Computed values

Q: What does HSE06 give for NaCdAs (F-43m)?
A: The theoretical widest band gap in the vicinity of the Fermi level is 0.303 eV and the theoretical E_LUMO − E_HOMO is 0.303 eV.

Task: estimate the rev-vdW-DF2 result for the neutral nitrogen vacancy (V_N) (site 3 of 6) in ordered YSc1.5Al0.5N3 (Pm) (24 atoms/cell).
Answer: theoretical widest band gap in the vicinity of the Fermi level 0.560 eV and theoretical E_LUMO − E_HOMO 0.000 eV

Q: What does HSE06 give for monoclinic SnF2?
A: The theoretical widest band gap in the vicinity of the Fermi level is 4.087 eV and the theoretical E_LUMO − E_HOMO is 4.087 eV.

Task: estimate the HSE06 result for an aluminum-on-boron substitution (Al_B) in Cu2SrB2O6 (I4/mcm) (1-in-8 replacement) (remark: not the ground state).
Answer: theoretical widest band gap in the vicinity of the Fermi level 3.320 eV and largest on-site spin moment 0.743 μB

Task: estimate the HSE06+D3(BJ) result for Sn2O3 (C2/m).
Answer: theoretical widest band gap in the vicinity of the Fermi level 1.673 eV and theoretical E_LUMO − E_HOMO 1.673 eV

In the lab, IrSe2 (Pnma) shows an optical gap of 1.0 eV (300 K, direct, approximate).
Task: estimate the r2SCAN result for IrSe2 (Pnma).
Answer: theoretical widest band gap in the vicinity of the Fermi level 0.237 eV and theoretical E_LUMO − E_HOMO 0.237 eV

Q: What does r2SCAN+SOC give for a barium-on-calcium substitution (Ba_Ca) in Tl2CaO4 (Cmcm) (1-in-6 replacement)?
A: The theoretical widest band gap in the vicinity of the Fermi level is 0.360 eV and the theoretical E_LUMO − E_HOMO is 0.360 eV.

Task: estimate the HSE06 result for a germanium-on-bismuth substitution (Ge_Bi) in Al2Bi2BaO7 (R32) (1-in-8 replacement).
Answer: theoretical widest band gap in the vicinity of the Fermi level 2.321 eV, theoretical E_LUMO − E_HOMO 2.321 eV, M_tot per cell 1 μB and largest on-site spin moment 0.123 μB

Task: estimate the r2SCAN+D3(BJ)-ATM result for ordered Cd0.25Zn0.75S0.75Se0.25 (Pmm2).
Answer: theoretical widest band gap in the vicinity of the Fermi level 2.009 eV and theoretical E_LUMO − E_HOMO 2.009 eV

Experimentally, undoped CuLa2SbS5 (Ima2) has a band gap of 2.06 eV.
Q: What does HSE06 give for a germanium-on-antimony substitution (Ge_Sb) in CuLa2SbS5 (Ima2) (1-in-4 replacement) (remark: doubtful: a missing or small moment may come from starting with too little spin, or none)?
A: The theoretical widest band gap in the vicinity of the Fermi level is 2.284 eV and the theoretical E_LUMO − E_HOMO is 0.000 eV.

In experiments on undoped GaF3 (R-3c), the band gap is 9.8 eV.
Q: What does evGW@r2SCAN give for the neutral fluorine vacancy (V_F) (site 4 of 4) in GaF3 (Cmcm) (24 atoms/cell)?
A: The theoretical widest band gap in the vicinity of the Fermi level is 5.356 eV and the theoretical E_LUMO − E_HOMO is 4.016 eV.

Q: What does HSEsol give for normal spinel Al2MgO4?
A: The theoretical widest band gap in the vicinity of the Fermi level is 7.092 eV and the theoretical E_LUMO − E_HOMO is 7.092 eV.